## iron palladium (FePd) (Pm-3m)
MACE-MPA-0 (machine-learned potential) results
remark: not the ground state
mean atomic volume: 14.4 Å^3/atom

## CrWO6 (P4cc)
GGA-PBEsol results
E_form: -1.84 eV/atom

## Zn2CaSb2 (P-3m1), at 1.5 gigapascals
GGA-PBE results
D(E) averaged from about 0.2 eV below to about 0.2 eV above EF: 0.041 states/eV per atom

## MoIr6Si6 (P6/mmm)
r2SCAN meta-GGA results
remark: doubtful
E_form: -0.29 eV/atom

## ZrSi3O8 (C2/m)
HSE06@PBE results
calculated band gap: 5.21 eV

## gamma-silicon nitride, biaxially strained by +1.6% in the (110) plane, cell otherwise fixed
r2SCAN meta-GGA results
E_strained − E_unstrained: 10.41 meV per atom
mean in-plane stress σ∥ (positive = tensile): 12.72 GPa

## Au2In2SbAs2P (Pmm2)
GGA-PBE results
ρ_calc: 7.073 g/cc
mean nearest-neighbor separation: 2.520 Å
lattice constant a: 4.512 Å
unit cell dimension b: 9.153 Å
lattice parameter c: 5.264 Å
mean distance d_avg of the 4 nearest atoms from the Au site: 2.544 Å

## NiCo2RuSi8 (C2/m), (100) biaxial strain, ε = -1%
r2SCAN meta-GGA results
D(E) averaged from about 0.4 eV below to about 0.4 eV above EF: 0.328 states/eV per atom
E_strained − E_unstrained: 2.475 meV per atom
mean in-plane stress σ∥ (positive = tensile): -3.107 GPa

## HfNb2WN2 (P4mm)
LAK results
calculated band gap: 0.00 eV

## ZnHgTe2 (R3m), +3% [1-100]/[0001] shear strain
MACE-MPA-0 (machine-learned potential) results
E_strained − E_unstrained: 1.371 meV per atom
shearing stress (τ): 0.440 GPa

## dhcp aluminum
DFT-LDA results
remark: doubtful
average electron speed at the Fermi level: 12.99 10⁵ m/s

## Ge2BiInS5 (P3m1)
HSE06 hybrid DFT results
calculated smallest valence-to-conduction band gap at the same k-point: 0.307 eV

## InAl2N3 (P3m1)
GGA-PBEsol results
lattice constant a: 3.244 Å
lattice parameter c: 15.88 Å
ρ_calc: 4.837 g/cc
mean nearest-neighbor separation: 1.939 Å
shortest bond length from Al to its first coordination sphere: 1.875 Å
longest center-to-vertex distance in the Al coordination polyhedron: 1.955 Å

## zinc-blende GaSb (F-43m)
PBE+D3(BJ) results
K0: 51 GPa
experiment: bulk modulus = 56.2 GPa (300 K, from elastic constants)

## WNbTe4 (P-6m2), (0001) biaxial strain, ε = -1%
r2SCAN meta-GGA results
calculated band gap: 0.00 eV

## Pd2SbHg (Fm-3m)
GGA-PBE results
remark: doubtful
average electron speed at the Fermi level: 7.768 10⁵ m/s

## gallium(III) phosphide (GaP) (R-3m), (11-20) biaxial strain, ε = +1%
revPBE+D3(BJ) results
remark: doubtful
mean electronic dielectric constant ε∞: 12.23
directionally averaged long-wavelength refractive index: 3.498
experiment: unstrained GaP (F-43m): refractive index = 3.02; unstrained GaP (zincblende, F-43m): electronic permittivity = 9.11 (300 K, derived from refractive index data)

## TiWO4 (Cmmm), (100) biaxial strain, ε = -1%
GGA-PBEsol results
longest center-to-vertex distance in the O coordination polyhedron: 2.001 Å
out-of-plane strain normal to (100): 0.376 %

## delafossite CuScO2 (R-3m)
optB88-vdW results
mean atomic volume: 13.0 Å^3/atom
experiment: volume = 12.75 Å³/atom (diffraction)

## germanium-I
GGA-PBEsol results
Hill shear modulus: 47.46 GPa
Young's modulus E in the Hill approximation: 115.6 GPa
total energy per atom referenced to the hexagonal diamond (lonsdaleite) phase: -17.17 meV per atom
ν_VRH: 0.218
Vickers hardness (empirical model): 7.166 GPa
longitudinal acoustic velocity (polycrystalline average): 5.011 km/s
experiment: shear modulus = 54.5 GPa (isotropic aggregate from single-crystal elastic data), Young's modulus = 138 GPa, Poisson's ratio = 0.28, Vickers hardness = 780 kgf/mm² (diamond), longitudinal speed of sound = 5400 m/s (low frequency)

## LiPdCd2 (Fm-3m), at 5 GPa
GGA-PBEsol results
C44: 67.24 GPa
ν_VRH: 0.378

## Ti2ZrN3 (Immm), (001) biaxial strain, ε = +1%
r2SCAN meta-GGA results
lattice constant a: 3.119 Å
unit cell dimension b: 4.427 Å
lattice parameter c: 9.216 Å
ρ_calc: 5.977 g/cc
mean nearest-neighbor separation: 2.150 Å
shortest bond length from Zr to its first coordination sphere: 2.213 Å

## Al2Ga2SbAs3 (R3m), (11-20) biaxial strain, ε = +1.5%
GFN1-xTB (tight binding) results
E_strained − E_unstrained: 3.498 meV per atom
mean in-plane stress σ∥ (positive = tensile): 1.585 GPa

## W4V3N7 (P3m1), [0001] axis strained uniaxially by -0.8%
PET-OMat-S (machine-learned potential) results
mean atomic volume: 9.6 Å^3/atom